Computed values

Q: What does GGA-PBEsol give for Al2NP (Pmn21) (+1% biaxial strain in the (001) plane)?
A: The V/N is 14.8 Å3/atom.

Task: estimate the SCAN result for HfAlC2 (P4/mmm, tetragonal) (+2.4% uniaxial strain along [001]).
Answer: V/N 11.4 Å3/atom

Task: estimate the r²SCAN result for ordered Ga0.5Al0.5N (R-3m, rhombohedral) (at 3 GPa).
Answer: V/N 8.7 Å3/atom

Task: estimate the PBEsol+U result for CaTiF6 (Fm-3m, cubic).
Answer: V/N 17.4 Å3/atom
When CaTiF6 (R-3m) is measured, the volume is 16.99 Å³/atom (diffraction).

Q: What does r²SCAN+D3(BJ) give for ReMo2S4SeTe (Cm)?
A: The V/N is 19.5 Å3/atom.

Task: estimate the PBEsol+D3(BJ) result for Li2CdSnS4 (I-42m, tetragonal).
Answer: V/N 21.5 Å3/atom
As measured, Li2CdSnS4 (Pmn21) has a volume of 22.48 Å³/atom (296 K, diffraction).

Q: What does rigid-ion Morse (force field) give for Sr3SiO5 (I4/mcm, tetragonal)?
A: The V/N is 14.7 Å3/atom.
In the lab, Sr3SiO5 (P4/ncc) shows a volume of 14.45 Å³/atom (diffraction).

Task: estimate the HISS result for HfZr2Pd (P4/mmm, tetragonal).
Answer: V/N 20.6 Å3/atom

Q: What does GGA-PBEsol give for Ag2CuAl4 (P4/mmm, tetragonal)?
A: The V/N is 16.1 Å3/atom.

Q: What does PET-MAD-S 1.6 (machine-learned potential) give for Cs3NaSe (Pm-3m, cubic)?
A: The V/N is 70.7 Å3/atom.

Task: estimate the HSE result for Zn2SiO4 (I-42m).
Answer: V/N 12.5 Å3/atom
Measurements on Zn2SiO4 (R-3) find a volume of 12.46 Å³/atom (diffraction).

Task: estimate the HISS result for LiLu2RuO6 (P21/c, monoclinic) (-2.4% uniaxial strain along [010]).
Answer: V/N 10.8 Å3/atom

Task: estimate the r²SCAN result for ZrPt2Ni (P4/mmm, tetragonal).
Answer: V/N 15.2 Å3/atom

Q: What does HSE give for SrAg2Ga (R-3m, rhombohedral) (+0.8% uniaxial strain along [1-100])?
A: The V/N is 25.2 Å3/atom.

Task: estimate the HSE result for TiAg3 (P63/mmc, hexagonal) (remark: doubtful).
Answer: V/N 17.7 Å3/atom

Q: What does GGA-PBEsol give for ordered Sn0.25Si0.75 (P2/m, monoclinic)?
A: The V/N is 23.3 Å3/atom.